Computed values

crystal, space group, system, method, remark, result, lab value
Cs2SrSn2S4, C2/m, -, PET-MAD-S 1.6 (machine-learned potential), -, shear modulus (Hill average) 8.72 GPa; Young's modulus (Hill average) 22.83 GPa; highest zone-centre vibration of the computed cell 283.0 cm⁻¹; Poisson's ratio (Hill average) 0.310; longitudinal speed of sound in a polycrystal 2.785 km/s; transverse speed of sound in a polycrystal 1.462 km/s, -
W-Zn-Al compound WZnAl₂, #119, -, WC+SOC, -, density of states within about 0.2 eV of the Fermi level 0.135 states/eV per atom, -
AlB2-type MgB2, P6/mmm, -, PET-MAD-S 1.6 (machine-learned potential), -, energy of formation -0.2 eV per atom, formation enthalpy -55.66 kJ/mol (calorimetry)
indium gallium aluminum arsenide InGa₂AlAs₄, #25, -, SevenNet-0 (machine-learned potential), -, volume 25 Å³ per atom, -
cadmium sulfide CdS, #160, -, GW (G0W0 from r2SCAN), -, calculated band gap 2.3 eV, CdS (P63mc): band gap 2.42 eV
molybdenum aluminum silicide MoAlSi, #43, -, HSE06, -, elastic Debye temperature 628.5 K, -
Ba₅O₂S₄Sr, #12, -, PBEsol, -, hole mass (harmonic mean over directions) 0.630 m_e; shear modulus (Hill average) 24.64 GPa; Young's modulus (Hill average) 64.01 GPa; highest zone-centre vibration of the computed cell 299.4 cm⁻¹; energy of mixing from Ba3OS2 and Sr3OS2 in the P-3m1 structure -0.174 meV/atom; Poisson's ratio (Hill average) 0.299, -
AlB2N3, P63mc, -, r2SCAN, -, lowest optical phonon at the zone centre (negative if imaginary) 130.0 cm⁻¹; mean lattice thermal conductivity at 300 K 87.11 W/(m K); lattice thermal conductivity across the c axis at 300 K 100.5 W/(m K); lattice thermal conductivity along the c axis at 300 K 60.34 W/(m K); mean lattice thermal conductivity at 300 K with a single isotope of each element 92.08 W/(m K), -
Cd₃S₂Te, #156, -, HSEsol, -, calculated smallest direct gap 0.632 eV, -
In2Al4P3Sb3, P3m1, -3% biaxial strain in the (11-20) plane, PBEsol+D3(BJ), -, calculated band gap 0.0 eV, -
silver aluminum sulfide AgAlS₂, #115, -, HSE06, -, calculated band gap 2.7 eV, "AgAlS2 (I-42d): band gap 3.13 eV (single crystal, room-temperature gap)"
Ge₃Ni₂Ru₂SiSr₂, #5, -, PBEsol, -, energy of formation -0.6 eV per atom, -
InSc2Al2N5, Imm2, -, HSE06, -, highest zone-centre vibration of the computed cell 728.1 cm⁻¹, -
Al₃As₂GaP₂, #38, -0.8% [100] uniaxial strain, PBEsol, -, lowest optical phonon at the zone centre (negative if imaginary) 71.46 cm⁻¹; mean electronic relative permittivity 9.590; long-wavelength refractive index (mean over directions) 3.097, -
Sr4CaCdO6, C2/m, -, LDA, -, energy of mixing from Sr2CdO3 and Sr2CaO3 in the P-3m1 structure 0.582 meV/atom, -
Al5P4As, Imm2, -, GFN1-xTB (tight binding), -, shear modulus (Hill average) 36.49 GPa; Young's modulus (Hill average) 93.12 GPa; Poisson's ratio (Hill average) 0.276; Vickers hardness (empirical estimate) 5.509 GPa; longitudinal speed of sound in a polycrystal 6.759 km/s; transverse speed of sound in a polycrystal 3.759 km/s, -
RuSeTe, #31, -, PBEsol, doubtful, static permittivity 27, -
Ca7MgSi4, P-43m, -, PBEsol, -, mean lattice thermal conductivity at 300 K 3.332 W/(m K); mean lattice thermal conductivity at 300 K with a single isotope of each element 3.368 W/(m K), -
indium gallium phosphide InGa₃P₄, #6, pressurized to 6 GPa, r2SCAN, without LO-TO splitting, top optical phonon 418 cm⁻¹, -
NiBi2, C2/m, +0.8% uniaxial strain along [001], PET-OMat-S (machine-learned potential), without LO-TO splitting, top optical phonon 201 cm⁻¹, -
CdPb₄STe₄, #160, +1.2% shear deformation between [11-20] and [1-100], r2SCAN, -, lowest optical phonon at the zone centre (negative if imaginary) 21.00 cm⁻¹, -
rubidium sodium cadmium sulfide RbNaCdS₂, #119, -, PBEsol, -, hole mass (harmonic mean over directions) 0.674 m_e; shear modulus (Hill average) 9.11 GPa; Young's modulus (Hill average) 24.18 GPa; elastic constant C11 55.94 GPa; elastic constant C12 11.91 GPa, -
SeSr₂Te, #160, -, PBEsol, -, energy relative to the R-3m structure 68.05 meV/atom, -
Ca-Cu-Ag-Zn compound CaCu₂AgZn₂, #164, -, HSE06, -, density of states within about 0.2 eV of the Fermi level 0.296 states/eV per atom; shear modulus (Hill average) 31.49 GPa; Young's modulus (Hill average) 80.30 GPa; elastic constant C11 130.9 GPa; elastic constant C12 49.66 GPa; elastic constant C13 34.90 GPa, -
CuFSbSr, #129, -, PET-MAD-S 1.6 (machine-learned potential), -, volume 21 Å³ per atom, -
In3Ga3P4Sb2, P3m1, on the lattice of In3Ga3As4Sb2, r2SCAN, -, calculated band gap 0.0 eV, -
Mg-Cu-Ga compound Mg₂CuGa₃, #25, -, PET-OMat-S (machine-learned potential), -, volume 18 Å³ per atom, -
HfTiSi, P4/nmm, +1.6% uniaxial strain along [110], MACE-MPA-0 (machine-learned potential), without LO-TO splitting, top optical phonon 311 cm⁻¹, -
cubic AsB, #216, +0.8% [110] uniaxial strain, PET-OMat-S (machine-learned potential), -, volume 14 Å³ per atom, unstrained AsB (F-43m): volume 13.63 Å³/atom (diffraction)
β-CNb₂, #162, -, LDA, doubtful: it includes the strain energy of another functional's geometry, energy relative to the P-3m1 structure -13.05 meV/atom, -
AlAs₄In₄Sb, #160, +1.5% shear deformation between [1-100] and [11-20], HSE06, -, calculated smallest direct gap 0.469 eV; energy relative to the unstrained cell 0.681 meV/atom; shear stress 0.509 GPa, -
WFe2Ni, I4/mmm, -, RPA@PBEsol, doubtful: it includes the strain energy of another functional's geometry, energy of formation 0.1 eV per atom, -